AlAsO4 [P3121], +0.8% uniaxial strain along [0001] | HSE06@PBE | calculated lowest direct bandgap 5.726 eV
14H-SiC [P3m1], +0.5% biaxial strain in the (10-10) plane | GLLB-SC | calculated lowest direct bandgap 4.160 eV; vs experiment: unstrained SiC (3C, F-43m): smallest direct gap = 6.0 eV (298 K)
zincblende BeO | GW (G₀W₀@PBE) | calculated lowest direct bandgap 10.16 eV; vs experiment: BeO (wurtzite, P63mc): band gap = 10.63 eV (77 K, direct)
CdI2-type MgI2 [P-3m1], +3.38% shear strain between [1-100] and [11-20] | GW (G₀W₀@LDA) | calculated lowest direct bandgap 5.208 eV
orthorhombic LaAsTe [Pnma, no. 62], biaxially strained by +1.2% in the (001) plane | r2SCAN meta-GGA | calculated lowest direct bandgap 0.202 eV
monoclinic Ga4ScAlN6 [Cm, no. 8], uniaxial strain ε = -3.6% along [001] | DFT (PBEsol) | calculated lowest direct bandgap 2.421 eV
tetragonal LaYAl2O6 [I-42m, no. 121], uniaxial strain ∥ [100]: +1.6%, transverse dimensions constant | DFT (PBE) | calculated lowest direct bandgap 3.686 eV
rhombohedral CdB2ZrO6 [R-3, no. 148] | HSE06@PBE | calculated lowest direct bandgap 6.005 eV
2H-SnS2 [P-3m1], -0.8% biaxial strain in the (0001) plane | HSE06@PBE | calculated lowest direct bandgap 2.700 eV; vs experiment: unstrained SnS2 (P-3m1): smallest direct gap = 2.88 eV (optical measurement)
Mg2TiSnO6 [R3], -3.6% biaxial strain in the (10-10) plane | DFT (PBE) | calculated lowest direct bandgap 3.214 eV
rhombohedral InGaZnO4 [R3m, no. 160], uniaxial strain ε = +1% along [11-20] | AM05 | calculated lowest direct bandgap 1.218 eV; vs experiment: unstrained InGaZnO4 (R-3m): band gap = 3.5 eV (single crystal)
zincblende GaN [F-43m, no. 216], with the lattice vectors of AlN | HSE06 hybrid DFT | calculated lowest direct bandgap 3.468 eV; vs experiment: unstrained GaN (zincblende, F-43m): band gap = 3.3 eV (0 K, direct)
Li2BiSbO6 [R3] | HSE06@PBE | calculated lowest direct bandgap 3.421 eV
M'-type YTaO4 | DFT (PBEsol) | calculated lowest direct bandgap 4.363 eV; vs experiment: YTaO4 (C2/c): optical gap = 5.0 eV (single crystal, absorption edge from Tauc plots of polarized transmittance)
orthorhombic ordered Ge0.5Si0.5O2 [Cmmm, no. 65], biaxially strained by +1% in the (001) plane | HSE06@PBE | calculated lowest direct bandgap 4.912 eV
trigonal ordered CdSe0.75Te0.25 [P3m1, no. 156] | mBJ | calculated lowest direct bandgap 1.326 eV
Zn6S4SeTe [P3m1] | DFT (PBEsol) | calculated lowest direct bandgap 0.186 eV
monoclinic ScCu2InO4 [C2/m, no. 12], (001)-plane biaxial strain: -3%, cell clamped out of plane | GLLB-SC | calculated lowest direct bandgap 3.152 eV
cubic ordered Cd0.75Zn0.25S [P-43m, no. 215], sheared by +3% between the [001] and [110] axes | HSE06@PBE | calculated lowest direct bandgap 2.250 eV
trigonal Ga3P2As [P3m1, no. 156] | HSE06 hybrid DFT | calculated lowest direct bandgap 2.141 eV
orthorhombic ordered Sn0.5Ge0.5Se [Pmc21, no. 26], uniaxial strain ε = -2% along [100] | DFT-LDA | calculated lowest direct bandgap 0.845 eV
cubic SiO2 [P213, no. 198] | r²SCAN+D3(BJ) | calculated lowest direct bandgap 6.276 eV; vs experiment: SiO2 (P42/mnm): optical gap = 8.75 eV (single crystal, 290 K, optical absorption threshold)
Cs2InAlH6 [Fm-3m] | DFT (PBE) | calculated lowest direct bandgap 1.272 eV
tetragonal InAl2NP2 [I-4m2, no. 119] | HSE06 hybrid DFT | calculated lowest direct bandgap 1.007 eV